DFT results

compound, symmetry, system, theory, remark, result, expt.
KSc2InTe4, C2/m, -, r2SCAN+rVV10, -, formation enthalpy -1.2 eV per atom, -
LiV₃O₆, P2₁/c, -, r2SCAN, -, largest atom-resolved magnetic moment 1.32 μ_B; J_s 0.50 T; magnitude of the spin polarization at the Fermi level 100 %; energy advantage of parallel spin alignment over the best alternative arrangement 8 meV per magnetic atom, -
PbSn2Br6, R-3, -, HSE06, -, calculated E_gap 2.9 eV, -
Dy₂SiTe, R3̄m, -, PBE, 4f moments left out, magnetic moment per atom 0.0 Bohr magnetons per atom, -
Ga2HfS4, P-3m1, -, r2SCAN+rVV10, -, magnetic moment per atom 0.0 Bohr magnetons per atom, -
thallium gallium selenide (TlGaSe₂), I4̄m2, -, HSE06, -, calculated smallest direct gap 1.68 eV, -
GeSb2O6, P312, -, r2SCAN+D4, -, density 6.21 g/cm^3; energy relative to competing phases 98 meV atom⁻¹, -
HgThSe₂, R3̄m, -, r2SCAN+rVV10, -, formation enthalpy -1.3 eV per atom, -
Na₄FeO₃, Pmmn, -, r2SCAN, -, formation enthalpy -1.4 eV per atom, "Na4FeO3 (Cc): formation enthalpy -1206 kJ/mol (298 K, acid solution calorimetry)"
Sm₃Fe₄ThO₁₂, Pm, -, HSE06, -, formation enthalpy -2.7 eV per atom, -
Heusler Co₂TiSi, -, transition: Curie, "PBE force theorem, Monte Carlo", -, Curie temperature T_C from force-theorem exchange parameters 420 K, Curie temperature 375 K (L2_1)
NiTiO3, R3c, -, r2SCAN+U, -, formation enthalpy -2.5 eV per atom, NiTiO3 (trigonal): formation enthalpy -1202.1 kJ/mol (298 K)